Calculated properties

monoclinic Al4CrO10H5 [No. 8]
functional: r²SCAN
cell volume per atom: 8.0 Å³/atom

triclinic K4Ge2SiTe6 [No. 1]
functional: r²SCAN
cell volume per atom: 35.5 Å³/atom

hexagonal RhThSi [No. 187]
functional: r²SCAN
cell volume per atom: 20.5 Å³/atom

YTeSe [P4/nmm]
functional: r²SCAN
cell volume per atom: 26.4 Å³/atom

Li3Se [P63/m]
functional: r²SCAN
cell volume per atom: 17.1 Å³/atom

rhombohedral Al7Ti2C [No. 166]
functional: GGA-PBEsol
cell volume per atom: 15.4 Å³/atom

FePd2H2 [I4/mmm]
functional: r²SCAN
cell volume per atom: 10.0 Å³/atom

tetragonal ZnY2O2 [No. 139]
functional: r²SCAN
cell volume per atom: 18.1 Å³/atom

orthorhombic SnK2O2 [No. 19]
functional: r2SCAN+rVV10
cell volume per atom: 21.1 Å³/atom

orthorhombic Ta3Pb2CsO10 [No. 38]
functional: r²SCAN
cell volume per atom: 15.2 Å³/atom

rhombohedral NiSrF6 [No. 166]
functional: r²SCAN
cell volume per atom: 12.1 Å³/atom
lab value: volume 12.02 Å³/atom (diffraction)

monoclinic K2TeSe4 [No. 12]
functional: r2SCAN+rVV10
cell volume per atom: 29.6 Å³/atom

BaNi2P2 [I4/mmm]
functional: r²SCAN
cell volume per atom: 18.3 Å³/atom

orthorhombic PtCaBa [No. 62]
functional: r²SCAN
cell volume per atom: 30.7 Å³/atom

PbIBr [Pnma]
functional: r2SCAN+rVV10
cell volume per atom: 33.6 Å³/atom

cubic Mo3Li3Na4O12Cl [No. 218]
functional: r²SCAN
cell volume per atom: 17.5 Å³/atom

rhombohedral NbInPbS2 [No. 160]
functional: GGA-PBEsol
cell volume per atom: 22.1 Å³/atom

monoclinic SbPO4 [No. 11]
functional: vdW-DF3-opt2
cell volume per atom: 13.5 Å³/atom

AcBiO2Se [Amm2]
functional: r²SCAN
cell volume per atom: 21.8 Å³/atom

cubic AlPO4 [No. 220]
functional: r2SCAN+rVV10
cell volume per atom: 14.8 Å³/atom
lab value: AlPO4 (P3121): volume 12.86 Å³/atom (diffraction)

tetragonal SnYbAs [No. 129]
functional: r²SCAN
cell volume per atom: 25.9 Å³/atom

B2 RbCl
functional: r²SCAN
cell volume per atom: 30.4 Å³/atom
lab value: RbCl (Fm-3m): volume 35.60 Å³/atom (diffraction)

TlCu3O2 [P-3m1]
functional: HSE
cell volume per atom: 17.9 Å³/atom

tetragonal InHgMg2 [No. 139]
functional: r²SCAN
cell volume per atom: 21.6 Å³/atom

CaCuSbF [P4/nmm]
functional: r2SCAN+rVV10
cell volume per atom: 18.4 Å³/atom

monoclinic Tl2Rb2GeO4 [No. 14]
functional: r2SCAN+rVV10
cell volume per atom: 22.8 Å³/atom

cubic Mg2LiSb [No. 225]
functional: r²SCAN
cell volume per atom: 22.7 Å³/atom

trigonal CuMgSmAs2 [No. 156]
functional: r²SCAN
cell volume per atom: 21.9 Å³/atom

tetragonal Th2N2I [No. 139]
functional: r²SCAN
cell volume per atom: 22.6 Å³/atom

cubic IrCaSb [No. 216]
functional: r²SCAN
cell volume per atom: 23.2 Å³/atom

hexagonal OsMoB4 [No. 187]
functional: r²SCAN
cell volume per atom: 9.2 Å³/atom

rhombohedral GaAg [No. 166]
functional: GGA-PBEsol
cell volume per atom: 16.6 Å³/atom
lab value: GaAg (Pm-3m): volume 15.94 Å³/atom (diffraction)